We ran PET-OMat-S (machine-learned potential) on NbAu (space group Pmma) and found that its lowest optical phonon at the zone centre (negative if imaginary) is 83.42 cm⁻¹.

We ran r2SCAN+D4 on 8H-silicon carbide (space group P6₃mc) (pressurized to 6 GPa) and found that its lowest optical phonon at the zone centre (negative if imaginary) is 115.4 cm⁻¹, its mean electronic relative permittivity is 6.517, its long-wavelength refractive index (mean over directions) is 2.553 and its birefringence (extraordinary less ordinary index) is 0.032. As measured, SiC (3C, F-43m) at ambient pressure has an electronic permittivity of 6.5. As measured, SiC (8-layer polytype, P63mc) has a size of the birefringence of 0.0377 (doped, at 584 nm, interference fringes in a prism). As measured, SiC (wurtzite, P63mc) at ambient pressure has a refractive index of 2.648 (at 589.5 nm).

When Cd₈S₆SeTe (space group R3m) ([0001] axis strained by +2%, remaining dimensions unchanged) is calculated with DFT (r2SCAN), the lowest optical phonon at the zone centre (negative if imaginary) is 17.73 cm⁻¹.

We ran DFT (LDA) on KSe8 (space group I4/mmm) and found that its lowest optical phonon at the zone centre (negative if imaginary) is -27.80 cm⁻¹.

When LaYO2 (space group R-3m) (at 1.5 GPa) is calculated with DFT (PBEsol), the lowest optical phonon at the zone centre (negative if imaginary) is 93.26 cm⁻¹.

We ran DFT (PBEsol) on Mg₂ScPd₂ (space group C2/m) and found that its lowest optical phonon at the zone centre (negative if imaginary) is 84.61 cm⁻¹.

We ran hybrid DFT (HSE06) on HfZrMoCu (space group F4̄3m) and found that its lowest optical phonon at the zone centre (negative if imaginary) is 150.6 cm⁻¹.

We ran DFT (r2SCAN) on Ag₂PbGeCl₆ (space group R3) and found that its lowest optical phonon at the zone centre (negative if imaginary) is 29.11 cm⁻¹.

We ran SevenNet-0 (machine-learned potential) on CoPd3Si8 (space group Pm-3m) and found that its lowest optical phonon at the zone centre (negative if imaginary) is 10.73 cm⁻¹.

We ran hybrid DFT (HSE06) on RbCl₂ (space group I4/mmm) and found that its lowest optical phonon at the zone centre (negative if imaginary) is 29.06 cm⁻¹.

We ran DFT (PBEsol) on La₂FeZnO₆ (space group R3̄) and found that its lowest optical phonon at the zone centre (negative if imaginary) is 56.83 cm⁻¹.

When TlCdInCl₆ (space group P312) (at the lattice parameters of TlHgInCl₆) is calculated with DFT (r2SCAN), the lowest optical phonon at the zone centre (negative if imaginary) is 34.03 cm⁻¹.